DFT results

Ga5AlP4As2 (space group #156) by DFT (PBEsol) -> shear modulus (Hill average) 47.58 GPa, Young's modulus (Hill average) 119.0 GPa, elastic constant C11 149.2 GPa, elastic constant C12 50.78 GPa
TaNbC2 (space group P-6m2) by MACE-MPA-0 (machine-learned potential) -> shear modulus (Hill average) 152.1 GPa, Young's modulus (Hill average) 396.3 GPa, elastic constant C11 605.5 GPa, elastic constant C12 258.9 GPa, elastic constant C13 222.5 GPa, elastic constant C33 441.5 GPa
ordered Hf0.6Zr0.4C (space group #166) by PET-MAD-S 1.6 (machine-learned potential) -> shear modulus (Hill average) 166.3 GPa, Young's modulus (Hill average) 395.9 GPa, elastic constant C11 428.1 GPa, elastic constant C12 97.75 GPa, elastic constant C13 112.9 GPa, elastic constant C33 411.6 GPa
ordered In0.5Al0.375Ga0.125P0.5As0.5 (space group #1) by PET-OMat-S (machine-learned potential) -> shear modulus (Hill average) 34.59 GPa, Young's modulus (Hill average) 87.54 GPa, highest zone-centre vibration of the computed cell 392.3 cm⁻¹, energy of mixing from InGaPAs and InAlPAs in the I212121 structure 0.370 meV/atom, Poisson's ratio (Hill average) 0.266, Vickers hardness (empirical estimate) 5.222 GPa
ordered Cd0.2Zn0.8Te0.3S0.3Se0.4 (space group #6) by Stillinger-Weber (force field) -> shear modulus (Hill average) 31.73 GPa, Young's modulus (Hill average) 83.01 GPa, highest zone-centre vibration of the computed cell 423.3 cm⁻¹, energy of mixing from CdZn4S3Se2 and CdZn4Te3Se2 in the Cm structure 8.787 meV/atom, Poisson's ratio (Hill average) 0.308, longitudinal speed of sound in a polycrystal 4.679 km/s
AuCuSb2 (space group #164) by PET-OMat-S (machine-learned potential) -> shear modulus (Hill average) 18.40 GPa, Young's modulus (Hill average) 51.15 GPa, elastic constant C11 101.8 GPa, elastic constant C12 69.94 GPa, elastic constant C13 56.75 GPa, elastic constant C33 126.0 GPa
RuIr6 (space group #12) by MACE-MPA-0 (machine-learned potential) -> shear modulus (Hill average) 237.5 GPa, Young's modulus (Hill average) 601.9 GPa, Poisson's ratio (Hill average) 0.267, longitudinal speed of sound in a polycrystal 5.995 km/s, transverse speed of sound in a polycrystal 3.380 km/s, elastic Debye temperature 461.1 K
ordered Ge0.25Si0.75 (space group #8) by GFN1-xTB (tight binding) -> shear modulus (Hill average) 43.32 GPa, Young's modulus (Hill average) 110.4 GPa, Poisson's ratio (Hill average) 0.274, longitudinal speed of sound in a polycrystal 6.940 km/s, transverse speed of sound in a polycrystal 3.871 km/s, elastic Debye temperature 454.4 K
ordered Hf0.2Ti0.8N (space group #87) by PET-OMat-S (machine-learned potential) -> shear modulus (Hill average) 146.1 GPa, Young's modulus (Hill average) 369.9 GPa, elastic constant C11 486.1 GPa, elastic constant C12 154.9 GPa, elastic constant C13 141.8 GPa, elastic constant C33 526.8 GPa [lab value: Hf0.2Ti0.8N (alloy, Fm-3m): Young's modulus = 447 GPa (film, Berkovich nanoindentation)]
Ti5Ni2PdSi8 (space group #6) by MACE-MPA-0 (machine-learned potential) -> shear modulus (Hill average) 39.21 GPa, Young's modulus (Hill average) 106.3 GPa, highest zone-centre vibration of the computed cell 385.8 cm⁻¹, energy of mixing from Ti5Pd3Si8 and Ti5Ni3Si8 in the Pm structure 30.9 meV/atom
Co2NiAg (space group #156) by EAM (force field) -> shear modulus (Hill average) 48.63 GPa, Young's modulus (Hill average) 130.9 GPa, elastic constant C11 212.3 GPa, elastic constant C12 122.4 GPa, elastic constant C13 92.70 GPa, elastic constant C33 235.0 GPa
Ga3PAsSb (space group #156) by MACE-MPA-0 (machine-learned potential) -> shear modulus (Hill average) 29.79 GPa, Young's modulus (Hill average) 76.33 GPa, elastic constant C11 98.83 GPa, elastic constant C12 35.26 GPa, elastic constant C13 33.62 GPa, elastic constant C33 122.3 GPa